First-principles data

Formula & Symmetry & Case & Method & Remark & Result & measured \\
\hline
Au2LiNaGe2 & Imm2 & biaxial ε∥ = +2.4%, (100) plane & DFT-r2SCAN & - & lattice constant a 4.205 Å; length of lattice vector b 7.098 Å; length of lattice vector c 7.778 Å; density ρ 8.142 g/cc; mean distance to the closest neighbouring atom 2.692 Å; minimum first-shell coordination distance d_min of Li 2.972 Å & - \\
sodium nitrite (NaNO2) & Imm2 & - & PBEsol+D3 & - & volume 13 Å³ per atom & volume = 13.92 Å³/atom (diffraction) \\
PdTe2 & Pa-3 & - & MACE-MPA-0 (machine-learned potential) & without LO-TO splitting & maximum zone-center phonon frequency (no LO-TO splitting) 136 cm-1 & - \\
GeSiO4 & P-42_1m & biaxial ε∥ = -1.2%, (100) plane & DFT-PBEsol & - & directionally averaged hole effective mass (harmonic mean) 1.328 m_e; energy relative to the unstrained structure 3.858 meV/atom; mean in-plane normal stress in the tension-positive convention -5.627 GPa & - \\
Sr3SiSe & P3m1 & - & RPBE & doubtful: it includes the strain energy of another functional's geometry & formation energy -0.7 eV atom⁻¹ & - \\
NbTa2K3O9 & P4/mmm & biaxial ε∥ = +2%, (110) plane & DFT-PBEsol & - & lattice constant a 4.002 Å; length of lattice vector c 12.20 Å; density ρ 6.088 g/cc; mean distance to the closest neighbouring atom 2.163 Å; minimum first-shell coordination distance d_min of O 2.001 Å; longest O bond length in the first coordination shell 2.036 Å & - \\
ScCu2InO4 & C2/m & +1.5% uniaxial strain along [001] & DFT-PBEsol & - & CBM effective mass 0.51 m_e & - \\
HfZr2O6 & I4/mmm & under an applied pressure of 3 GPa & DFT-r2SCAN & - & lattice constant a 3.573 Å; length of lattice vector c 15.16 Å; density ρ 7.838 g/cc; mean distance to the closest neighbouring atom 2.185 Å; minimum first-shell coordination distance d_min of Zr 2.192 Å; longest Zr bond length in the first coordination shell 2.194 Å & - \\
Mn3GeO4 & Cm & +2% axial strain in the [010] direction & rev-vdW-DF2 & - & magnetic moment per atom 1.7 μB/atom & - \\
NbBa2ScO6 & P4/mmm & biaxial ε∥ = +1.5%, (001) plane & DFT-PBEsol & doubtful & CBM effective mass 0.45 m_e & - \\
In3Ag & Immm & - & DFT-PBEsol & - & volume 24 Å³ per atom & - \\
brucite-type H2CoO2 & - & - & rev-vdW-DF2 & - & volume 8 Å³ per atom & - \\
fluorite-type platinum dialuminide & Fm-3m & - & PET-MAD-S 1.6 (machine-learned potential) & - & volume 17 Å³ per atom & volume = 17.20 Å³/atom (diffraction) \\
Ir8GeSi7 & Cm & - & MACE-MPA-0 (machine-learned potential) & - & formation energy -0.7 eV atom⁻¹ & - \\
Al4Se3S & P3m1 & - & r2SCAN+rVV10 & - & calculated electronic band gap 1.5 eV & - \\
Mo3Al8 & C2/m & -3% uniaxial strain along [010] & SevenNet-0 (machine-learned potential) & doubtful: it relaxed to a cell whose proportions differ from the given one's by over 8% & energy relative to the unstrained structure 1.442 meV/atom; applied uniaxial stress (σ > 0 for tension) -1.117 GPa & - \\
ZrTiSi2 & Pmn21 & +2% biaxial strain in the (010) plane, other dimensions held & optB88-vdW & - & average DOS within approximately ±0.2 eV of the Fermi level 0.317 states/eV per atom & - \\
ZnCd2S2Se & P3m1 & +2.4% axial strain in the [11-20] direction & DFT-PBE & without LO-TO splitting & maximum zone-center phonon frequency (no LO-TO splitting) 301 cm-1 & - \\
Rb2MoHgF6 & Fm-3m & - & DFT-PBEsol & - & lattice constant a 9.595 Å; density ρ 4.372 g/cc; mean distance to the closest neighbouring atom 2.337 Å & - \\
VCo2Si6 & P-3m1 & - & PET-OMat-S (machine-learned potential) & - & K0 144 GPa & - \\
Zn5MgO6 & P3m1 & -1% axial strain in the [1-100] direction & DFT-r2SCAN & - & lattice constant a 3.226 Å; length of lattice vector c 15.64 Å; density ρ 5.230 g/cc; mean distance to the closest neighbouring atom 1.971 Å; minimum first-shell coordination distance d_min of O 1.957 Å; longest O bond length in the first coordination shell 1.985 Å & - \\
AlB3N4 & C2/m & - & PBE+D3(BJ) & - & volume 10 Å³ per atom & - \\
AlIn2As3 & P3m1 & -2.4% axial strain in the [11-20] direction & DFT-PBEsol & - & lattice constant a 4.206 Å; length of lattice vector c 10.35 Å; density ρ 5.130 g/cc; mean distance to the closest neighbouring atom 2.529 Å; minimum first-shell coordination distance d_min of In 2.588 Å; longest In bond length in the first coordination shell 2.636 Å & - \\
MoTiSr2O6 & I4/m & -4.5% axial strain in the [100] direction & DFT-PBE & - & calculated electronic band gap 0.0 eV & - \\
Co3Ag & P-6m2 & - & DFT (LDA) & doubtful: it includes the strain energy of another functional's geometry & formation energy 0.3 eV atom⁻¹ & - \\
WTiC & P3m1 & - & DFT-PBEsol & - & density ρ 10.97 g/cc; mean distance to the closest neighbouring atom 2.103 Å; lattice constant a 2.982 Å; length of lattice vector c 4.791 Å; mean Ti-site bond distance (CN = 3) 2.096 Å & - \\
VWTa3C5 & R3m & - & PET-OMat-S (machine-learned potential) & - & lowest Γ-point phonon frequency excluding acoustic modes (imaginary reported as negative) 64.48 cm-1 & - \\
Mo2Se3Te & P3m1 & P3m1 order with 15% unlike pairs & PET-OMat-S+D3(BJ) (machine-learned potential) & - & volume 21 Å³ per atom & - \\
Ta4ZrN5 & P-6m2 & - & PET-OMat-S (machine-learned potential) & without LO-TO splitting & maximum zone-center phonon frequency (no LO-TO splitting) 601 cm-1 & - \\
VTa3O10 & Pm & under an applied pressure of 10 GPa & optB88-vdW+U & - & directionally averaged hole effective mass (harmonic mean) 2.554 m_e & - \\
Hf2LaKO6 & Fm-3m & under an applied pressure of 9 GPa & DFT-r2SCAN & - & calculated electronic band gap 3.4 eV & - \\
sinoite (disilicon dinitride oxide) & - & -0.5% axial strain in the [001] direction & DFT-PBE & - & energy relative to the unstrained structure 0.326 meV/atom; applied uniaxial stress (σ > 0 for tension) -1.517 GPa & - \\